Simulation summary

ordered PbS0.2Se0.4Te0.4 (space group Cm) by DFT-PBEsol -> a-axis lattice constant 7.590 Å, unit-cell edge length b 4.381 Å, unit cell dimension c 18.06 Å
Al5GaP6 (space group Cm) by DFT-r2SCAN -> a-axis lattice constant 16.85 Å, unit-cell edge length b 3.868 Å, unit cell dimension c 7.735 Å
α-cristobalite GeO2 (space group P41212) by DFT-r2SCAN -> a-axis lattice constant 4.981 Å, unit cell dimension c 7.101 Å, ρ 3.944 g/cm³, average nearest-neighbor distance 1.749 Å, separation of the closest pair of atoms 1.749 Å [experimental value: a = 4.99, c = 7.06 Å (α-cristobalite type); GeO2 (tetragonal, P42/mnm): density 6.239 g/cm³ (298 K)]
ordered Sn0.5Ge0.25Si0.25 (space group R3m) by DFT-PBE -> a-axis lattice constant 4.344 Å, unit cell dimension c 21.28 Å
La2O3 (space group P6/mmm) by DFT-PBE -> a-axis lattice constant 6.372 Å, unit cell dimension c 3.287 Å
BaFe2Al9 (space group P6/mmm) by DFT-PBEsol -> a-axis lattice constant 7.944 Å, unit cell dimension c 3.895 Å, ρ 3.837 g/cm³, average nearest-neighbor distance 2.516 Å, average bond length from Fe to its 9 closest atoms 2.450 Å [experimental value: a = 8.019, c = 3.935 Å (300 K, neutron powder diffraction), density 3.64 g/cm³ (single crystal, measured density)]
O4SeSn (space group Pnma), Fe(Sn) center, 1 in 4 by DFT-PBEsol -> a-axis lattice constant 8.728 Å, unit-cell edge length b 5.936 Å, unit cell dimension c 7.198 Å, mean distance between the dopant and its 4 nearest neighbours 1.940 Å, ΔV/V (per-atom volumes) 0.257 %
Ga3PAsSb (space group P3m1) by DFT-PBEsol -> a-axis lattice constant 4.057 Å, unit cell dimension c 9.967 Å, ρ 5.106 g/cm³, average nearest-neighbor distance 2.438 Å, separation of the closest pair of atoms 2.346 Å
C2PbSi (space group P3m1) by DFT-PBEsol -> a-axis lattice constant 3.375 Å, unit cell dimension c 5.655 Å, ρ 7.718 g/cm³, average nearest-neighbor distance 1.973 Å, average bond length from Pb to its 4 closest atoms 2.205 Å
CuPt (space group R-3m) by DFT (LDA) -> a-axis lattice constant 2.667 Å, unit cell dimension c 25.41 Å, ρ 16.46 g/cm³, average nearest-neighbor distance 2.521 Å, separation of the closest pair of atoms 2.446 Å [experimental value: CuPt (hongshiite, R-3m): density 15.75 g/cm³]
HfTiSi2O8 (space group Cmmm) by DFT-PBE -> a-axis lattice constant 6.329 Å, unit-cell edge length b 6.473 Å, unit cell dimension c 5.773 Å
tetragonal AuCl3Cs perovskite (space group I4/mmm) by DFT-PBEsol -> a-axis lattice constant 7.311 Å, unit cell dimension c 10.82 Å [experimental value: a = 7.495, c = 10.88 Å (tetragonal distorted perovskite, powder X-ray diffraction)]
CdO (space group Fm-3m) by DFT-PBEsol -> a-axis lattice constant 4.707 Å, ρ 8.179 g/cm³, average nearest-neighbor distance 2.353 Å, average bond length from Cd to its 6 closest atoms 2.353 Å [experimental value: a = 4.71 Å (NaCl type), density 8.2 g/cm³ (rock-salt)]
MgN2Sn (space group P3m1) by DFT-PBE -> a-axis lattice constant 3.453 Å, unit cell dimension c 5.596 Å, ρ 4.916 g/cm³, average nearest-neighbor distance 2.065 Å, separation of the closest pair of atoms 2.012 Å
ordered In0.25Ga0.75P0.75As0.25 (space group P1) by DFT-r2SCAN -> a-axis lattice constant 3.966 Å, unit-cell edge length b 6.883 Å, unit cell dimension c 6.886 Å
wolframite-type O4WZn by DFT-r2SCAN -> a-axis lattice constant 4.680 Å, unit-cell edge length b 5.730 Å, unit cell dimension c 4.935 Å, ρ 7.859 g/cm³, average nearest-neighbor distance 1.878 Å, cell angle beta (conventional cell) 90.59 ° [experimental value: a = 4.699, b = 5.729, c = 4.937 Å (single crystal, 293 K, single-crystal X-ray diffraction, on the paper's own axes), density 7.87 g/cm³]
Ni3S2, (10-11) slab, about 8 Å thick by DFT-PBE -> a-axis lattice constant 5.725 Å, unit-cell edge length b 5.790 Å, average nearest-neighbor distance 2.223 Å, thickness d from the bottommost to the topmost atom 6.163 Å
AgMg2 (space group I4/mmm), In(Mg) center, 1 in 18 by DFT-r2SCAN (remark: doubtful: the k-mesh, or the interpolation on it, may be too coarse) -> a-axis lattice constant 3.380 Å, unit cell dimension c 10.12 Å, mean distance between the dopant and its 14 nearest neighbours 3.165 Å, ΔV/V (per-atom volumes) 0.201 %
ordered Hf0.5Zr0.5O2 (space group P21), Y(Zr) center, 1 in 4 by DFT-PBE -> a-axis lattice constant 5.259 Å, unit-cell edge length b 5.243 Å, unit cell dimension c 5.381 Å, mean distance between the dopant and its 7 nearest neighbours 2.289 Å, ΔV/V (per-atom volumes) 2.207 %
CuAl2-type Ta2Ni (space group I4/mcm), Zn substituting for Ni, 1 in 8 by DFT-PBEsol -> a-axis lattice constant 6.187 Å, unit cell dimension c 4.808 Å, mean distance between the dopant and its 10 nearest neighbours 2.613 Å, ΔV/V (per-atom volumes) 0.808 %
CdZnTe2 (space group P3m1), Cu substituting for Zn (site 3 of 3), 1 in 9 by DFT-r2SCAN -> a-axis lattice constant 4.453 Å, unit cell dimension c 22.07 Å, mean distance between the dopant and its 4 nearest neighbours 2.618 Å, ΔV/V (per-atom volumes) -0.844 %
Co3PtSi4 (space group R3), Ni(Si) center (next to 6 Co, 1 Pt and 6 Si), 25% Ni by DFT-PBEsol -> a-axis lattice constant 6.231 Å, unit cell dimension c 8.156 Å, mean distance between the dopant and its 13 nearest neighbours 2.586 Å, ΔV/V (per-atom volumes) -0.309 %
MnO4Rh2 (space group I41/amd) by DFT-r2SCAN -> a-axis lattice constant 6.097 Å, unit cell dimension c 8.612 Å
ZrNbCN (space group P4/mmm) by DFT-PBE -> a-axis lattice constant 3.236 Å, unit cell dimension c 4.505 Å